{"compound": "CuPt-ordered In2SbAs", "space_group": "R3m", "system": "(10-11) surface", "method": "r²SCAN+rVV10", "specific surface energy [J/m^2]": 0.7}
{"compound": "Zn2GeS4", "space_group": "I-4", "method": "r2SCAN", "volumetric mass density [g/cm³]": 3.81, "energy relative to competing phases [meV per atom]": 19, "E_coh per atom [eV per atom]": 3.38}
{"compound": "SmFe6Ga6 intermetallic", "space_group": "Immm", "system": "(001) surface", "method": "r2SCAN", "specific surface energy [J/m^2]": 1.6}
{"compound": "Zr2TcAl intermetallic", "space_group": "P4/mmm", "method": "r2SCAN", "rigidity modulus [GPa]": 73, "modulus of elasticity in tension [GPa]": 186}
{"compound": "Ta3W intermetallic", "space_group": "Immm", "system": "H interstitial (H_i)", "method": "r2SCAN", "binding energy of a single interstitial H atom [eV]": 0.27, "volume change on inserting one H atom [Å3]": 2.5, "change in total magnetic moment of the cell on adding one H atom [Bohr magnetons]": 0.00}
{"compound": "Pr2GaSe", "space_group": "Cmcm", "method": "r2SCAN", "remark": "4f moments left out", "total magnetic moment per atom [μB per atom]": 0.0}
{"compound": "cesium iron chloride (Cs3Fe2Cl9)", "space_group": "P-3m1", "method": "r²SCAN+U+rVV10", "volume per atom [Å^3/atom]": 28, "experimental value": "Cs3Fe2Cl9 (P63/mmc): volume 28.79 Å³/atom (diffraction)"}
{"compound": "ε-dititanium nitride", "space_group": "P4_2/mnm", "system": "(110) surface", "method": "r2SCAN", "H2 adsorption energy ΔE_ads in the molecular state from r2SCAN [eV]": -0.59}
{"compound": "Mg4Ti5GeO16", "space_group": "Cm", "method": "r²SCANh", "E_f [eV per atom]": -3.1}
{"compound": "MgHgSi2As4", "space_group": "I-4", "system": "substitutional Sb impurity at the Si site (SbSi)", "method": "r²SCAN, against HSE06's band edges", "donor transition level below the conduction band minimum [eV]": 0.10, "trap depth of the deepest defect level, relative to the nearest band edge [eV]": 0.10}
{"compound": "Hf8C4N", "space_group": "R-3m", "system": "dilute Ca solute", "method": "r2SCAN", "ΔH_sol(Ca) [eV]": 1.82, "enthalpy of solution of Ca at saturation [eV]": 1.82, "ΔV_rel(Ca) [Å3]": 6.7}
{"compound": "Sc10Tl3Sb3", "space_group": "P-62m", "method": "r²SCAN+rVV10", "rigidity modulus [GPa]": 54, "modulus of elasticity in tension [GPa]": 131}
{"compound": "yttrium manganese boride (YMnB)", "space_group": "P4/nmm", "system": "(001) surface", "method": "r2SCAN", "specific surface energy [J/m^2]": 0.9}
{"compound": "Hf5NiSn3 intermetallic", "space_group": "P6_3/mcm", "system": "(10-10) surface, spin-unpolarized", "method": "PBEsol", "E_vac − E_F [eV]": 4.3}
{"compound": "LuAg2 intermetallic", "space_group": "I4/mmm", "method": "PBEsol", "E_f [eV per atom]": -0.3}
{"compound": "Mg2Zn3SeS4", "space_group": "Cm", "method": "r2SCAN", "hydrogenic donor binding energy [meV]": 54.3, "orbit radius of a donor electron in the hydrogenic model [angstrom]": 17.1, "total (electronic + ionic) dielectric constant ε_0 for screening of a point charge": 7.8}
{"compound": "lanthanum silver silicide (LaAgSi2)", "space_group": "Cmcm", "system": "(150) surface", "method": "r2SCAN", "E_vac − E_F [eV]": 3.7}
{"compound": "manganese aluminum silicide (Mn5Al2Si)", "space_group": "I4/mmm", "method": "r2SCAN", "total magnetic moment per atom [μB per atom]": 0.0}
{"compound": "NdAu2Al2 intermetallic", "space_group": "P4/nmm", "system": "(103) surface", "method": "r2SCAN", "specific surface energy [J/m^2]": 1.3}
{"compound": "diindium pentatelluride(II)", "system": "H interstitial (H_i)", "method": "the study of a defect (r²SCAN+rVV10, against HSE06's band edges)", "defect formation energy (DFE) with E_F at the center of the band gap, under defect-favoring growth conditions [eV]": 1.35}
{"compound": "ZrFeAl", "space_group": "Amm2", "method": "r2SCAN", "volume per atom [Å^3/atom]": 16}
{"compound": "K2CdTe2", "space_group": "Ibam", "method": "r²SCAN+rVV10", "B_0 [GPa]": 19}
{"compound": "thallium arsenide (TlAs)", "space_group": "P6_3mc", "method": "r²SCAN+rVV10", "E_f [eV per atom]": 0.1}
{"compound": "Ba2HfO4", "space_group": "I4/mmm", "system": "(001) surface", "method": "r2SCAN", "remark": "with the H2O split", "adsorption energy E_ads of H2O on a surface metal or metalloid cation [eV]": -1.40, "H2O adsorption energy minus NH3 adsorption energy on a metal/metalloid cation [eV]": -0.84}